First-principles data

SevenNet-l3i5 (machine-learned potential) run on Mg2LaTaO6 (R-3) finished: lowest zone-center optical phonon frequency (negative if imaginary) = 69.72 cm-1
AM05 run on K2Ga2As3 (P21/c) finished: average electron effective mass = 0.16 mₑ
vdW-DF3-opt1 run on Pd8AgAu (P2/m), with the lattice vectors of Cu8AgAu finished: DOS within ~0.2 eV of EF = 1.434 states/eV per atom
HSE06+D3(BJ) run on NbSn4S6Se4 (P3m1) finished: DOS within ~0.4 eV of EF = 0.122 states/eV per atom
DFT (r2SCAN) run on Ga2Al2PSb3 (C2), on the lattice of Ga2Al2AsSb3 finished: nearest-neighbor distance averaged over all atoms = 2.520 Å, average distance from the P site to its 4 nearest neighbors = 2.429 Å
DFT (PBEsol) run on PrNi5 (P6/mmm), +2.4% (0001) biaxial strain finished: mean in-plane stress (negative in compression) = 4.689 GPa
DFT (r2SCAN) run on Cu2UF6 (P321) finished: maximum atom-resolved spin moment = 1.842 μ_B
HSEsol run on Ru3CoNiCu5 (P4mm), at p = 8 GPa finished: DOS within ~0.2 eV of EF = 0.434 states/eV per atom, spin polarisation of the electronic states near the Fermi level = -13.26 %, maximum atom-resolved spin moment = 2.100 μ_B
DFT (PBEsol) run on ScPd6Si2 (P-62m) finished: calculated Eg = 0.0 eV
WC run on GdKSe2 (R-3m) finished: magnetic moment per atom = 1.8 μB/atom
DFT (r2SCAN) run on Mg2SbAs3 (Cmc21), at 1.5 GPa finished: average volume per atom = 27 Å^3/atom
PET-OMat-S (machine-learned potential) run on Hf6AlGaN (P3m1), on the lattice of Hf6InGaN finished: c44 = 52.38 GPa, Poisson's ratio from the Hill-averaged bulk and shear moduli = 0.281, vL (polycrystal) = 4.049 km s⁻¹, vt (polycrystal) = 2.235 km s⁻¹, Debye temperature from elastic wave velocities = 278.1 K
DFT (r2SCAN) run on Pt2Tl3 (P-3m1) finished: bulk modulus B = 88 GPa
r2SCAN+rVV10 run on WCl6 (R-3), at 4.5 GPa finished: average volume per atom = 21 Å^3/atom; vs experiment: WCl6 (R-3) at ambient pressure: volume = 25.50 Å³/atom (diffraction)
HSE06+D3(BJ) run on NbTe2 (P-6m2), under uniaxial strain of -1% in the [1-100] direction finished: average volume per atom = 24 Å^3/atom; vs experiment: unstrained NbTe2 (C2/m): volume = 26.20 Å³/atom (diffraction)
HISS run on NiPd2Sn4 (Cm), -4.5% (010) biaxial strain finished: calculated Eg = 0.0 eV